DFT (PBEsol) run on orthorhombic SrZrSi2 [Amm2], -0.5% biaxial strain in the (001) plane finished: atomic volume = 21.8 Å³/atom
r2SCAN meta-GGA run on InGaAs2 [P3m1] finished: atomic volume = 25.6 Å³/atom
DFT (PBEsol) run on tetragonal LaCu2Si2 [I4/mmm] finished: atomic volume = 16.6 Å³/atom
DFT (PBEsol) run on HfSnGe2O8 [I-4], +1.6% uniaxial strain along [001] finished: atomic volume = 10.4 Å³/atom
r2SCAN meta-GGA run on zinc blende GaSb finished: atomic volume = 28.7 Å³/atom
DFT (PBE) run on rutile ZnF2, +1.5% uniaxial strain along [001] finished: atomic volume = 12.2 Å³/atom [measured: unstrained ZnF2 (P42/mnm): volume = 11.56 Å³/atom (diffraction)]
rev-vdW-DF2 run on wurtzite BP [P6_3mc] finished: atomic volume = 11.7 Å³/atom [measured: BP (F-43m): volume = 11.77 Å³/atom (diffraction)]
EAM (force field) run on L10 NiFe, -1.6% uniaxial strain along [001] finished: atomic volume = 11.3 Å³/atom [measured: unstrained NiFe (P4/mmm): volume = 11.49 Å³/atom (diffraction)]